First-principles data

| Formula | Symmetry | System | lab value | Theory | Remark | Result |
|---|---|---|---|---|---|---|
| rhombohedral VS2 (vanadium sulfide) | R3, #146 | - | - | r2SCAN+rVV10 | - | crystal density 3.48 g/cc; formation energy ΔEcp relative to the most competing phases 36 meV per atom; cohesive energy of the solid 4.72 eV per atom; density of states at the Fermi level 0.16 per eV per atom |
| rhombohedral Al3Si2C2N3 | R3m, #160 | - | - | HSEsol | - | formation energy -1.05 eV per atom |
| Cs2NaYH6 | Fm-3m | - | - | r2SCAN | - | magnetization M 0.00 μB per atom |
| tetragonal AgBiS2 (silver bismuth sulfide) | P4/mmm, #123 | - | AgBiS2 (P-3m1): volume = 22.79 Å³/atom (diffraction) | r2SCAN+rVV10 | - | V/N 21.9 Å^3/atom |
| ZrPd3 | I4/mmm | - | - | r2SCAN | - | rigidity modulus 74 GPa; tensile modulus 195 GPa |
| orthorhombic BaCaLaZnO4F | Fmmm, #69 | - | - | PBE0 | - | magnetization M 0.00 μB per atom |
| hexagonal Mo-Ga compound MoGa2 | P6222, #180 | (20-21) surface plane | - | r2SCAN | perhaps lowered by a distortion | surface energy 1.38 J m-2 |
| rhombohedral ordered MgTe0.75Se0.25 | R32, #155 | - | - | r2SCAN+rVV10 | - | crystal density 2.98 g/cc; formation energy ΔEcp relative to the most competing phases 149 meV per atom; cohesive energy of the solid 3.18 eV per atom |
| Zr7TaNi8As8 | Pm | - | - | r2SCAN | - | magnetization M 0.00 μB per atom |
| CoAsP | P21/c | (100) surface, no spin | - | r2SCAN | - | surface energy 1.18 J m-2 |
| cinnabar-type HgSe | - | - | HgSe (F-43m): band gap = 0.0 eV (zero-gap material) | QSGW with the vertex | - | Eg (QSGW with vertex corrections) 1.33 eV; vertex-corrected QSGW direct band gap 1.44 eV |
| tetragonal Mn-Co compound MnCo2 | I4/mmm, #139 | - | - | r2SCAN | - | largest atom-resolved magnetic moment 3.42 μ_B; saturation magnetisation μ_0M_s 2.35 T; absolute spin polarisation at the Fermi level 23 %; FM stabilisation energy against the most favourable competing order 263 meV per magnetic atom |